| compound | space group | system | observed | method | result |
|---|---|---|---|---|---|
| CdHg2Zn2S5 | C2221 | on the lattice of MgHg2Zn2S5 | - | HSE06 | calculated Eg^dir 1.557 eV |
| Ga4Al4Sb5As3 | P3m1 | - | - | HSE06 | calculated Eg^dir 0.202 eV |
| ZrO2 | P42/nmc | +2.25% shear strain between [100] and [001] | ZrO2 (tetragonal, P42/nmc): smallest direct gap = 5.87 eV (film, nanostructure, 5 nm layers in Al2O3 nanolaminate, Al2O3 absorption subtracted, optical transmission and reflection) | PBEsol | calculated Eg^dir 4.134 eV |
| Hf2ZrNi4As4 | I-42m | on the lattice of Hf2ZrNi4Sb4 | - | HISS | calculated Eg^dir 1.244 eV; hole conductivity effective mass (directional harmonic mean) 0.262 m_e |
| alpha-CdP2 | - | +2% biaxial strain in the (100) plane | unstrained CdP2 (P43212): band gap = 2.02 eV (single crystal, 293 K) | GLLB-SC | calculated Eg^dir 2.349 eV |
| CaIn2O4 | R-3m | - | CaIn2O4 (Pnma): band gap = 3.2 eV (powder, approximate, RuO2-loaded photocatalyst) | r²SCAN+rVV10 | calculated Eg^dir 1.127 eV |
| C22H8S6 | P-1 | - | - | HSE06+D3 | calculated Eg^dir 1.575 eV |
| K2PbSnO4 | P-6m2 | - | - | r²SCAN | calculated Eg^dir 1.474 eV |
| Pb3Cd2S5 | R3m | - | - | HSE06 | calculated Eg^dir 1.720 eV |
| Te | P21 | - | Te (P3121): band gap = 0.34 eV (crystalline Te) | HSE06+D3(BJ) | calculated Eg^dir 0.597 eV |
| cotunnite (PbCl2) | - | +1.5% shear strain between [010] and [100] | unstrained PbCl2 (orthorhombic, Pnma): band gap = 4.88 eV (298 K) | HSE06 | calculated Eg^dir 5.046 eV; hole conductivity effective mass (directional harmonic mean) 1.678 m_e |
| HfZr2Se6 | P-31c | - | - | HSE06+D3(BJ) | calculated Eg^dir 1.702 eV |
| C16H24B2P2 | P-1 | at 1 GPa | - | HISS | calculated Eg^dir 5.314 eV; hole conductivity effective mass (directional harmonic mean) 1.879 m_e |
| Li2O8IBr | I-4m2 | - | - | DD-r²SCANH | calculated Eg^dir 6.658 eV |
| La3NOS2 | C2/m | - | - | HSE06 | calculated Eg^dir 2.950 eV |
| Li6UO6 | R-3m | +2% uniaxial strain along [1-100] | - | HSE06 | calculated Eg^dir 4.035 eV |